## cesium tin cadmium telluride Cs2SnCd2Te4 (C2/m)
HSE06 results
E_f: -0.8 eV atom⁻¹

## Pd-Ag-Sn compound PdAg2Sn4 (R-3m)
r2SCAN+rVV10 results
V/N: 23 A^3/atom

## lead cadmium tin sulfide PbCdSnS3 (P3m1), +1.5% (0001) biaxial strain, out-of-plane dimension fixed
HISS results
calculated bandgap energy: 1.2 eV

## Cu (Fm-3m), +2% uniaxial strain parallel to [001]
PET-OMAD-S (machine-learned potential) results
V/N: 11 A^3/atom
experimental value: unstrained Cu (Fm-3m): volume = 11.60 Å³/atom (diffraction)

## hafnium tin sulfide HfSnS4 (I-4)
r²SCAN results
V/N: 29 A^3/atom

## Li-Ce-Bi compound Li3CeBi2 (P-3m1), +1.5% (10-10) biaxial strain
PBEsol results
remark: without LO-TO splitting
highest optical phonon frequency at Γ: 364 cm-1

## MgZn3Ge4O12 (C2)
PBEsol results
calculated bandgap energy: 2.1 eV

## Mn3Ga (Fm-3m)
LDA results
remark: not the ground state
density of states within about 0.2 eV of the Fermi energy: 1.544 states/eV per atom
average band velocity magnitude at EF: 1.285 10⁵ m/s
electron spin polarization in an energy window around EF: 60.94 %
largest local magnetic moment (spin contribution): 2.712 Bohr magnetons
experimental value: Mn3Ga (D0_22, I4/mmm): ordered moment = 3.29 μB (for Mn, 2b site, total magnitude, tilted 21 deg from c-axis, neutron diffraction)

## silver scandium telluride AgScTe2 (P-4m2)
PBEsol results
lowest zone-center optical phonon frequency (negative if imaginary): 20.77 cm-1

## cesium gold sulfide CsAuS (Cmcm)
LDA results
V/N: 30 A^3/atom

## Ta2Ti2CN (Imm2)
r2SCAN+SOC results
density of states within about 0.2 eV of the Fermi energy: 0.464 states/eV per atom

## La4Lu2O9 (P3m1)
PET-OMAD-S (machine-learned potential) results
remark: doubtful: it relaxed to a cell whose proportions differ from the given one's by over 8%
V/N: 15 A^3/atom

## MgCd3S2Te2 (Fmm2)
HLE16 results
mean electronic dielectric constant ε∞: 4.861
n_avg (long-wavelength limit, mean over directions): 2.205

## vanadium tantalum niobium carbide VTa2NbC4 (P4/mmm)
r2SCAN+rVV10 results
remark: doubtful: it includes the strain energy of another functional's geometry
E_f: -0.6 eV atom⁻¹

## beryllium zinc boride BeZnB (F-43m)
AM05 results
lowest zone-center optical phonon frequency (negative if imaginary): 351.9 cm-1

## Y2O2Se (P-3m1), +3.6% biaxial strain in the (0001) plane
HSE06 results
calculated Eg^dir: 3.592 eV